InCuAl2O4 [P-6m2], -2.25% strain along [11-20], no Poisson relaxation by GGA-PBEsol (remark: without LO-TO splitting) → highest zone-center phonon 802 cm-1
V3Mo4 [I4/mmm] by PET-OMAD-S (machine-learned potential) (remark: without LO-TO splitting) → highest zone-center phonon 292 cm-1
alpha-KrF2 [I4/mmm] by SevenNet-l3i5+D3(BJ) (machine-learned potential) (remark: without LO-TO splitting) → highest zone-center phonon 476 cm-1
CdZnSnO4 [Pmma] by MACE-MPA-0 (machine-learned potential) (remark: without LO-TO splitting) → highest zone-center phonon 635 cm-1
IrCo5Al6 [Cmmm] by GGA-PBEsol (remark: without LO-TO splitting) → highest zone-center phonon 432 cm-1
AuPb [P63/mmc] by HSE06 hybrid DFT (remark: without LO-TO splitting) → highest zone-center phonon 142 cm-1
Mg7NiO8 [P4/mmm] by SevenNet-l3i5 (machine-learned potential) (remark: without LO-TO splitting) → highest zone-center phonon 538 cm-1
IrCu11 [C2/m] by GGA-PBEsol (remark: without LO-TO splitting) → highest zone-center phonon 261 cm-1
HfNbMn3Ge4 [Fmm2] by MACE-MPA-0 (machine-learned potential) (remark: without LO-TO splitting) → highest zone-center phonon 274 cm-1
InGaP2 [P3m1] by MACE-MPA-0 (machine-learned potential) (remark: without LO-TO splitting) → highest zone-center phonon 338 cm-1 [experimental value: InGaP2 (alloy, F-43m): highest zone-centre phonon = 372 cm⁻¹ (infrared transmission)]
Pd3Ni3Cd2 [Pmmm] by MACE-MPA-0 (machine-learned potential) (remark: without LO-TO splitting) → highest zone-center phonon 200 cm-1
Cu2MoTe4 [I-42m] by r2SCAN+rVV10 (remark: without LO-TO splitting) → highest zone-center phonon 275 cm-1
MoPd12 [Im-3] by r2SCAN meta-GGA (remark: without LO-TO splitting) → highest zone-center phonon 222 cm-1
VWMoSe6 [P3m1] by rVV10 (remark: without LO-TO splitting) → highest zone-center phonon 327 cm-1
Cr6RuPd [Pm-3] by MACE-MPA-0 (machine-learned potential) (remark: without LO-TO splitting) → highest zone-center phonon 200 cm-1
MnPtNi4 [Cmmm] by PET-OMat-S (machine-learned potential) (remark: without LO-TO splitting) → highest zone-center phonon 255 cm-1
ScIrNiGe2 [I-4m2] by SevenNet-0 (machine-learned potential) (remark: without LO-TO splitting) → highest zone-center phonon 289 cm-1
ScPd5As [P4/mmm] by GGA-PBEsol (remark: without LO-TO splitting) → highest zone-center phonon 250 cm-1
URuAl5 [P4/mmm] by MACE-MPA-0 (machine-learned potential) (remark: not the ground state; without LO-TO splitting) → highest zone-center phonon 354 cm-1
Na2InH5 [P4/mmm] by GGA-PBEsol (remark: without LO-TO splitting) → highest zone-center phonon 1716 cm-1
Zr2S3Se [Cm] by rVV10 (remark: without LO-TO splitting) → highest zone-center phonon 296 cm-1
C12H11Cl3CoN6 [P-1], at 0.5 GPa by rVV10 (remark: without LO-TO splitting) → highest zone-center phonon 3287 cm-1
Sc3InO [Pm-3m] by GGA-PBEsol (remark: without LO-TO splitting) → highest zone-center phonon 471 cm-1
YCo2Ga2 [I4/mmm] by PET-OMat-S (machine-learned potential) (remark: without LO-TO splitting) → highest zone-center phonon 287 cm-1
RhAl3 [P63/mmc] by GGA-PBEsol (remark: without LO-TO splitting) → highest zone-center phonon 384 cm-1
Cr3BP [Cmcm] by SevenNet-0 (machine-learned potential) (remark: doubtful: it relaxed to a cell whose proportions differ from the given one's by over 8%; without LO-TO splitting) → highest zone-center phonon 640 cm-1
Sc3Ag2Si4 [C2/m] by SevenNet-l3i5 (machine-learned potential) (remark: without LO-TO splitting) → highest zone-center phonon 370 cm-1
CF2OS [P21/c] by rVV10 (remark: without LO-TO splitting) → highest zone-center phonon 1769 cm-1
Lu2CN2O2 [P63/mmc] by MACE-MPA-0 (machine-learned potential) (remark: without LO-TO splitting) → highest zone-center phonon 2100 cm-1
Pd2Ni2GeTi [P4mm] by PET-OMat-S (machine-learned potential) (remark: without LO-TO splitting) → highest zone-center phonon 286 cm-1
Mg2SiO4 [P-3m1] by GGA-PBEsol (remark: without LO-TO splitting) → highest zone-center phonon 962 cm-1 [experimental value: Mg2SiO4 (Fd-3m): highest zone-centre phonon = 834 cm⁻¹ (Raman)]
Ge5STe4 [R-3m] by MACE-MPA-0 (machine-learned potential) (remark: without LO-TO splitting) → highest zone-center phonon 189 cm-1